Calculated properties

DFT-PBEsol gives PtCo (P63/mmc, No. 194) (no spin) a volume of 12.7 Å³/atom. Experiment gives PtCo (P4/mmm) a volume of 13.34 Å³/atom (diffraction).